Calculated properties

We ran r2SCAN+U on Ba₂BiCoO₅ (Pma2) and found that its atomic volume is 16.6 Å3/atom.

We ran r2SCAN+rVV10 on Sn₂SbO₆ (P3) and found that its atomic volume is 12.5 Å3/atom.

When RbNdNb₂O₆ (P1) (without spin polarization) is calculated with r²SCAN, the atomic volume is 15.6 Å3/atom.

Experimentally, LiAsO3 (R-3) has a volume of 9.48 Å³/atom (diffraction). When ilmenite-type LiAsO₃ is calculated with r²SCAN, the atomic volume is 9.5 Å3/atom.

When RaBaCaIrO₆ (F4̄3m) is calculated with r²SCAN, the atomic volume is 14.9 Å3/atom.

We ran r²SCAN on RuOs₂O₆ (Pbcn) and found that its atomic volume is 10.3 Å3/atom.

When Mn3AlAs3 (Cm) is calculated with r2SCAN+rVV10, the atomic volume is 21.3 Å3/atom.

We ran r2SCAN+rVV10 on TiAlAs₂ (P3m1) and found that its atomic volume is 19.8 Å3/atom.